Computed values

Fe$_{3}$LiC (space group Pm-3m) by AM05 => calculated E$_{gap}$ 0.0 eV
AlB$_{3}$N$_{2}$As$_{2}$ (space group P-6m2) by HSE06 => calculated E$_{gap}$ 0.0 eV
ZnAl2SnN4 (space group P1) by evGW@r2SCAN => calculated E$_{gap}$ 2.5 eV
ZrSeTe (space group P21/m), at 8 GPa by rev-vdW-DF2 => calculated E$_{gap}$ 0.0 eV
Sn$_{4}$MgSe$_{5}$ (space group I4/m) by SOGGA => calculated E$_{gap}$ 0.0 eV
Au$_{2}$Ti (space group I4/mmm), [100]–[001] shear strain: +1.2% by TM => calculated E$_{gap}$ 0.0 eV
Ba2InBiO6 (space group P4/mmm), P4/mmm order with 67% unlike pairs by PBE0-1/3 => calculated E$_{gap}$ 1.7 eV
AgPAsN (space group C2), C2 ordered phase, 50% dissimilar pairs by HSE06 (remark: doubtful: the cells may differ in a second way, such as a distortion that only some of them made, so their differences needn't come from the stated change) => calculated E$_{gap}$ 0.0 eV
CuAu-ordered CuInS2 (space group P-4m2) by r2SCANh => calculated E$_{gap}$ 1.0 eV [experiment: CuInS2 (chalcopyrite, I-42d): band gap 1.5 eV]
orthorhombic stannous selenide (space group Pnma), [100]–[001] shear strain: +2.25% by HSE06 => calculated E$_{gap}$ 1.1 eV [experiment: unstrained SnSe (Pnma): band gap 0.88 eV (polycrystal, 95% dense, UV-Vis-NIR reflectance)]
PbSnW$_{6}$ (space group Pm-3) by r²SCAN => calculated E$_{gap}$ 0.0 eV
WCrP$_{8}$ (space group C2) by HSE06 => calculated E$_{gap}$ 0.0 eV